rhombohedral LiCa2AgCl6 (#146), under biaxial strain of +1% in the (0001) plane by GGA-PBEsol -> E_strain 0.348 meV atom⁻¹, direction-averaged in-plane stress σip (positive for tension) 0.416 GPa
monoclinic Si2H2Cl4 (#14), 4 GPa by HSE06+D3 -> cell parameter a 6.706 Å, cell length b 5.956 Å, lattice parameter c 7.801 Å, density 2.216 g/cm3, mean nearest-neighbor separation 1.747 Å, smallest first-neighbour distance of silicon 1.463 Å
hexagonal Zr3N (#182), constrained to the Zr3O lattice by r²SCAN -> bulk modulus B 151 GPa
Hf2Nb3MoN6 (Amm2), -1% biaxial strain in the (001) plane by r²SCAN -> atomic volume 10.7 Å3/atom
monoclinic Fe6InGa3Al2 (#8) by SevenNet-l3i5 (machine-learned potential) (remark: doubtful: it relaxed to a cell whose proportions differ from the given one's by over 8%) -> E_form -0.11 eV per atom
orthorhombic Mo3NbCN3 (#38) by PET-OMat-S (machine-learned potential) -> E_form -0.37 eV per atom
orthorhombic HfZr2Ru4Ge2Si2 (#71) by PET-OMat-S (machine-learned potential) -> softest optical mode frequency at q = 0 (negative if unstable) 74.23 cm^-1
hexagonal PtCd15 (#187) by GGA-PBEsol -> atomic volume 19.8 Å3/atom
tetragonal GaBSb2 (#115) by HSE -> calculated smallest direct gap 0.609 eV
Hf2RhNi3Al2 (P3m1) by MACE-MPA-0 (machine-learned potential) (remark: without LO-TO splitting) -> highest optical phonon frequency at Γ 345 cm^-1
cubic Rb3RhH6 (#225), 3 GPa by r²SCAN -> energy at which optical absorption first reaches 10 per micrometre 4.593 eV, reflectivity at 589 nm 10.96 %, real part of the complex refractive index at 589 nm 1.990, 589 nm extinction coefficient 0.000, real part of the complex refractive index at 193 nm 1.329, 193 nm extinction coefficient 1.366
trüstedtite (Ni3Se4) by optPBE-vdW -> atomic volume 18.3 Å3/atom; vs lab value: Ni3Se4 (C2/m): volume = 16.79 Å³/atom (diffraction)
rhombohedral Rb3KIn4Bi4H4 (#160), constrained to the Rb3KIn4Sb4H4 lattice by HSE (remark: doubtful) -> hole effective mass (harmonic mean over directions) 0.090 m₀
tetragonal NaAlSiSe4 (#82) by HSE -> atomic volume 27.5 Å3/atom
wurtzite InSb (P63mc), -2.4% uniaxial strain along [0001] by DFT-LDA -> atomic volume 32.7 Å3/atom; vs lab value: unstrained InSb (F-43m): volume = 34.12 Å³/atom (diffraction)
tetragonal TaPd (#129) by r²SCAN -> E_form -0.38 eV per atom
NbHfPt2Te8 (C2/m) by r2SCAN+SOC -> average DOS within approximately ±0.4 eV of the Fermi level 0.426 states/eV per atom
Ti4CrNi3 (P4/mmm) by GGA-PBEsol -> atomic volume 13.2 Å3/atom
L10 FeNi (#123), uniaxially strained by +2.4% along [001] by N12-SX -> net spin moment 1.69 Bohr magnetons per atom; vs lab value: unstrained Fe0.5Ni0.5 (alloy, Fm-3m): saturation moment per atom = 1.56 μB (single crystal, 300 K, disordered, volume magnetization)
tetragonal ZrVNi2Ge4 (#99) by BEEF-vdW -> net spin moment 0.14 Bohr magnetons per atom
Pb6SnO8 (Fm-3m) by r²SCAN -> calculated band gap 0.19 eV
tetragonal Ba2IrHgN (#123) by DFT-LDA (remark: without LO-TO splitting) -> highest optical phonon frequency at Γ 827 cm^-1
triclinic InSbS3Se (#1) by PET-OMat-S (machine-learned potential) -> softest optical mode frequency at q = 0 (negative if unstable) 46.57 cm^-1
tetragonal W3Al (#123) by r²SCAN -> E_form 0.12 eV per atom